First-principles data

RbInS2 in C2/c; HSE06 hybrid DFT; volume: 30 Å³/atom; vs expt.: volume = 29.33 Å³/atom (diffraction)
osbornite (TiN); r2SCAN+D3; energy of formation: -2.0 eV/atom; vs expt.: formation enthalpy = -336 kJ/mol (NaCl type, 298 K)
B2 CsI; r2SCAN meta-GGA; isotropic shear modulus: 7.46 GPa; vs expt.: shear modulus = 7.1 GPa (cubic, 293 K, polycrystal average from single-crystal data)
Ba2InSbSe5 in Cmc21, on the r2SCAN+rVV10 structure; mBJ; calculated least direct gap: 1.86 eV
Cs2KMnF6 in Fm-3m; r2SCANh; energy of formation: -3.1 eV/atom
InLa4SbS9 in No. 92; r2SCAN+rVV10; energy of formation: -1.9 eV/atom
Nd10OSe14 in No. 142; PBE0; volume: 26 Å³/atom; vs expt.: volume = 25.10 Å³/atom (293 K, diffraction)
cubic SnMg2; revPBE+D3; bulk modulus: 47 GPa; vs expt.: bulk modulus = 41.3 GPa (single crystal, from measured single-crystal elastic constants)
Nb2K3AsSe11 in No. 9; LAK; energy of formation: -0.8 eV/atom
NbFeSb in F-43m; HSE06 hybrid DFT; spin moment of Nb: 0.00 μB; spin moment of Fe: 0.00 μB
VLaO4 in No. 14; HSEsol (remark: the highest polar mode's); TO phonon at Γ: 923 cm⁻¹
hessite (Ag2Te); HSE06 hybrid DFT; lattice constant a: 8.056 Å; lattice constant b: 4.508 Å; lattice constant c: 9.065 Å; cell angle β: 121.75 degrees; vs expt.: a = 8.162, b = 4.467, c = 8.973 Å (monoclinic beta phase, P21/c setting, on the paper's own axes)